{"compound": "MnFe", "space_group": "Cmme, orthorhombic", "method": "DFT-PBEsol", "density of states within about 0.2 eV of the Fermi level [states/eV per atom]": 1.418, "mean Fermi velocity [10⁵ m/s]": 2.418, "spin polarisation near the Fermi level [%]": 44.29, "largest spin moment on one atom [μB]": 2.137}
{"compound": "Ta₄NbFe", "space_group": "C2/m, monoclinic", "method": "SevenNet-0 (machine-learned potential)", "volume [Å³ per atom]": 17.1}
{"compound": "Nb₃MoRu₂", "space_group": "P4/mmm, tetragonal", "system": "-1% (001) biaxial strain", "method": "MACE-MPA-0 (machine-learned potential)", "volume [Å³ per atom]": 16.3}
{"compound": "K₂CaH₄", "space_group": "I4/mmm, tetragonal", "method": "SevenNet-0 (machine-learned potential)", "formation energy [eV per atom]": -0.35}
{"compound": "C54 TiGe₂", "space_group": "Fddd, orthorhombic", "system": "ε_biax = +1% in the (010) plane, all other strains zero", "method": "DFT-r2SCAN", "mean distance to the nearest neighbour [Å]": 2.641, "shortest distance from Ge to its first shell of neighbours [Å]": 2.641, "longest distance from Ge to its first shell of neighbours [Å]": 2.935}
{"compound": "Pb₂CoSbO₆", "space_group": "Fm3̄m, cubic", "method": "rSCAN", "formation energy [eV per atom]": -1.36}
{"compound": "V4Ru8Ga3Si", "space_group": "Pmmm", "system": "-3% uniaxial strain along [010], other dimensions held", "method": "PET-OMat-S (machine-learned potential)", "energy relative to the unstrained cell [meV/atom]": 14.67, "uniaxial stress, positive in tension [GPa]": -12.05}
{"compound": "Hf7Rh6", "space_group": "R-3m", "method": "MACE-MPA-0 (machine-learned potential)", "elastic constant C44 [GPa]": 32.22, "Poisson's ratio (Hill average)": 0.343, "longitudinal speed of sound in a polycrystal [km/s]": 4.127, "transverse speed of sound in a polycrystal [km/s]": 2.019, "elastic Debye temperature [K]": 257.9}
{"compound": "Co4ZnAl3", "space_group": "P4/mmm", "system": "on the lattice of Co4ZnGa3", "method": "DFT (LDA)", "density of states within about 0.2 eV of the Fermi level [states/eV per atom]": 0.340}
{"compound": "TiBi₂Sb", "space_group": "Cmc2₁, orthorhombic", "method": "DFT-HSE06", "remark": "without LO-TO splitting", "highest zone-center phonon [cm⁻¹]": 210}
{"compound": "MgAgAlSe₃", "space_group": "Cm, monoclinic", "system": "[010] axis strained uniaxially by -2%", "method": "PBEsol+D3", "computed smallest direct gap [eV]": 0.945}
{"compound": "Sr₂RuFeO₆", "space_group": "C2/m, monoclinic", "method": "HSE12", "magnetic moment [μB per atom]": 0.80}
{"compound": "CdZn₄S₃Te₂", "space_group": "Imm2, orthorhombic", "method": "SCAN", "electron effective mass [electron masses]": 0.14}
{"compound": "C₆H₅FN₂", "space_group": "P1̄, triclinic", "system": "external pressure of 4 GPa", "method": "DFT (LDA)", "remark": "doubtful", "hole mass (harmonic mean over directions) [m_e]": 4.052}
{"compound": "CrSi", "space_group": "P213", "method": "DFT-PBEsol", "volume [Å³ per atom]": 11.8, "measured": "volume 12.33 Å³/atom (diffraction)"}
{"compound": "USn", "space_group": "I41/amd", "method": "MACE-MPA-0 (machine-learned potential)", "lowest optical phonon at the zone centre (negative if imaginary) [cm⁻¹]": -36.78}
{"compound": "MgCd₂HgS₄", "space_group": "I4̄2m, tetragonal", "system": "[100] axis strained uniaxially by +0.8%", "method": "DFT-r2SCAN", "hole mass (harmonic mean over directions) [m_e]": 0.484, "median energy of the optical transitions [eV]": 6.089, "energy relative to the unstrained cell [meV/atom]": 0.128, "uniaxial stress, positive in tension [GPa]": 0.223}
{"compound": "MoC", "space_group": "F-43m", "method": "MACE-MPA-0 (machine-learned potential)", "shear modulus (Hill average) [GPa]": 13.54, "Young's modulus (Hill average) [GPa]": 39.47, "energy relative to the WC type structure [meV/atom]": 487.4, "Poisson's ratio (Hill average)": 0.457, "longitudinal speed of sound in a polycrystal [km/s]": 4.936, "transverse speed of sound in a polycrystal [km/s]": 1.385, "measured": "MoC (hexagonal): Poisson's ratio 0.204"}
{"compound": "delafossite YCuO₂", "space_group": "R3̄m, rhombohedral", "system": "ε_biax = +3% in the (0001) plane, all other strains zero", "method": "AM05", "computed smallest direct gap [eV]": 2.699}
{"compound": "åkermanite (Ca₂MgSi₂O₇)", "method": "TM", "formation energy [eV per atom]": -3.07, "measured": "formation enthalpy -3877.2 kJ/mol (akermanite, 298 K)"}
{"compound": "C₃H₇NO₂Se", "space_group": "P2₁2₁2₁, orthorhombic", "method": "HSE06+D3(BJ)", "computed smallest direct gap [eV]": 5.609}
{"compound": "BeAg₂GeSe₄", "space_group": "Ama2, orthorhombic", "method": "DFT-PBEsol", "lattice constant a [Å]": 8.480, "lattice constant b [Å]": 8.116, "lattice constant c [Å]": 10.63, "density [g/cm³]": 5.570, "mean distance to the nearest neighbour [Å]": 2.329}
{"compound": "C26H16Se2", "space_group": "P21/c", "method": "rVV10", "hole mass (harmonic mean over directions) [m_e]": 2.781, "shear modulus (Hill average) [GPa]": 4.12, "Young's modulus (Hill average) [GPa]": 11.36, "Poisson's ratio (Hill average)": 0.377}
{"compound": "CuC₂N₃", "space_group": "Pnma, orthorhombic", "method": "DFT-r2SCAN", "volume [Å³ per atom]": 13.6}